First-principles data

thorium digermanide (#65), (100) slab / r2SCAN+rVV10 / specific surface energy: 1.3 J m-2
ThTa2O7 (C2/m), (100) surface / DFT (r2SCAN) / specific surface energy: 0.9 J m-2
Fe₂Y₂Si₂B (#8) / DFT (r2SCAN) / density: 5.00 g/cm³ / cohesive energy (E_coh): 5.01 eV atom⁻¹ / density of states at the Fermi level: 0.469 per eV per atom
tetraarsenic triselenide (#62) / evGW0 / computed energy band gap: 2.6 eV
BiHoSe₃ (#62), (001) slab / HSE06, as a correction to r2SCAN+rVV10 (remark: 4f levels left out) / HSE06 ionization potential of the most stable surface: 6.02 eV / depth of the HSE06 conduction band minimum below the vacuum level: 4.39 eV
wurtz-kesterite ZnAg₂SiS₄ / hybrid DFT (HSE06) / HSE06 hole complexity factor: 0.9 / HSE06 hole effective mass along the lightest direction: 0.87 mₑ / HSE06 hole effective mass along the heaviest direction: 1.55 mₑ / minimum vertical separation between the two highest valence bands near the VBM (HSE06): 0.04 eV / assured HSE06 complexity factor for holes: 0.9 / assured hole DOS mass mdh calculated with the HSE06 hybrid functional: 0.99 mₑ
AlInNa₂S₄ (#82) / HSE06+D3 / cell volume per atom: 23 Å³ per atom
beta-lithium orthotantalate (#15) / hybrid DFT (HSE06) / computed minimum direct band gap: 6.38 eV / computed E_gap with SO coupling: 6.26 eV / density: 5.92 g/cm³ / formation energy with respect to competing phases: -21 meV atom⁻¹; vs lab value: smallest direct gap 4.85 eV (diffuse reflectance)
rutile (titania), neutral V_Ti defect, Ti-rich / DFT (r2SCAN) / E_form: 13.8 eV
AlAgMg (#38) / DFT (r2SCAN) / density: 4.86 g/cm³ / formation energy with respect to competing phases: 23 meV atom⁻¹ / cohesive energy (E_coh): 2.86 eV atom⁻¹ / density of states at the Fermi level: 0.25 per eV per atom
Al₅GaFe₆ (#65), (132) slab / DFT (r2SCAN) / specific surface energy: 1.6 J m-2
In₁₁MgBa (#12) / r2SCAN+rVV10 / shear modulus of elasticity: 8 GPa / Young's modulus: 24 GPa